Q: What does WC give for a neutral P monovacancy (next to 3 Al and 1 Ga) in hexagonal Al2GaP3 (P63mc) (simulation box of 36 atoms) (remark: doubtful: the moment doesn't fit the electron count, so bands are partly filled on this k-mesh)?
A: The net magnetic moment of the simulation cell (spin only) is 0.875 μB and the largest atomic spin magnetic moment is 0.080 μB.

Task: estimate the DFT-r2SCAN result for a neutral Se monovacancy in orthorhombic GaNb4Se2Te6 (Imm2) (simulation box of 26 atoms).
Answer: mean radial displacement of the defect's first coordination shell (positive outward) -0.228 Å and largest displacement of a host atom 0.265 Å

Task: estimate the BLYP result for substitutional vanadium on the Sn site in tetragonal distrontium stannate (Sr2SnO4) (P42/ncm) (1 out of 4).
Answer: calculated widest band gap in the vicinity of the Fermi level 1.806 eV and calculated HOMO-LUMO energy gap ΔEHL 0.285 eV
Measurements on undoped Sr2SnO4 (Cmce) find an optical gap of 4.6 eV (roughly, at an unstated temperature, by optical absorption).

Task: estimate the r²SCAN+rVV10 result for substitutional Sn on the Zn site (site 4 of 7) in rhombohedral ordered Mg0.125Zn0.875O (R3m) (1 out of 21).
Answer: calculated widest band gap in the vicinity of the Fermi level 0.388 eV and calculated HOMO-LUMO energy gap ΔEHL 0.096 eV

Task: estimate the DFT-PBEsol result for wolframite indium orthotantalate (P2/c).
Answer: static dielectric constant 17.6

Q: What does DFT-r2SCAN give for a (11-20) slab of hexagonal AuInZr (P63mc) (11.4 Å thick film)?
A: The surface energy is 1.64 J m-2.

Q: What does DFT-r2SCAN give for a thin film exposing the (100) face of AuCuRb2Te2 (~8 Å thick, indexed on the ordered crystal's axes, outermost Rb replaced by Tl)?
A: The absorptance of the freestanding film at 589 nm is 9.004 % and the absorptance of the freestanding film at 193 nm is 7.373 %.

Task: estimate the MACE-MPA-0 (machine-learned potential) result for a neutral B interstitial in K2TiRuO6 (Fm-3m) (40-atom cell, from the pure elements).
Answer: formation energy -3.68 eV

Q: What does DFT-PBEsol give for tetragonal CaLa2O2 (I4/mmm)?
A: The calculated Eg is 0.00 eV.

Task: estimate the r²SCAN+D3(BJ) result for a (010) slab of monoclinic ClF2GeK (P21/m) (5.9 Å thick film).
Answer: calculated direct gap Eg,dir 4.439 eV

Q: What does r²SCAN+SOC give for substitutional Tl on the Ga site (5-fold site) in orthorhombic Al4Ba2CuGa3 (C222) (1 out of 9)?
A: The density of states N(E) averaged over approximately EF ± 0.4 eV is 0.337 states/eV per atom.

Task: estimate the DFT-r2SCAN result for substitutional Lu on the Sc site (8-fold site) in hexagonal Ge3Sc5 (P63/mcm) (1 out of 20).
Answer: substitution energy E_sub 0.26 eV

Q: What does DFT-HSE06 give for a (100) slab of tetragonal FrNa2S4Sb (I-42m) (3.7 Å thick film)?
A: The electron affinity (EA) is 3.05 eV.

Q: What does DFT-HSE06 give for a neutral vanadium monovacancy (site 1 of 3) in trigonal CSi6V10 (P-31m) (simulation box of 34 atoms)?
A: The density of states N(E) averaged over approximately EF ± 0.4 eV is 0.418 states/eV per atom.

Q: What does DFT-PBEsol give for Ag2Al2STe3 (C2) (remark: doubtful)?
A: The static dielectric constant is 10.6.

Task: estimate the DSH result for rhombohedral sodium hexafluorobismuthate (NaBiF6) (R-3) (remark: doubtful).
Answer: calculated widest band gap in the vicinity of the Fermi level 9.300 eV

Task: estimate the PET-OMat-S (machine-learned potential) result for rhombohedral B4Ni (R-3m).
Answer: second-order elastic constant C44 184.5 GPa, Hill-averaged Poisson ratio 0.236, longitudinal wave speed cL in a polycrystal 9.819 km/s, vt (polycrystal) 5.773 km/s and elastic Debye temperature θD 982.2 K

Task: estimate the r²SCAN+D3(BJ) result for an atomically thin sheet of trigonal Br6Li2U (P-31c) (1 layer thick) (remark: not the ground state).
Answer: mh* (harmonic average over directions) 5.083 m0 and largest atomic spin magnetic moment 1.958 μB

Task: estimate the r²SCAN+SOC result for tetragonal GaHfRu2Sc2 (I4/mmm).
Answer: density of states N(E) averaged over approximately EF ± 0.4 eV 0.351 states/eV per atom and ΔH_mix relative to Sc3Ru2Ga (P4/mmm) and Hf3Ru2Ga (P4/mmm) -28.95 meV/atom

Task: estimate the DFT-PBEsol result for the (110) surface of Ta5VMo4 (P4/mmm) (6.8 Å film).
Answer: surface energy 2.97 J m-2

Task: estimate the DFT-r2SCAN result for tetragonal AlNiSc2 (P4/mmm).
Answer: E_f -0.50 eV/atom

Q: What does DFT-HSE06 give for tetragonal Ga2GeS (I-42d)?
A: The calculated direct gap Eg,dir is 1.580 eV.

Q: What does DFT-PBEsol give for tetragonal La4SbSe3 (I4/mmm)?
A: The density of states N(E) averaged over approximately EF ± 0.4 eV is 0.563 states/eV per atom.

Task: estimate the DFT-r2SCAN result for Zn substituting for Pd in YPdAl5 (P4/mmm) (1 in 4).
Answer: substitution energy E_sub 2.69 eV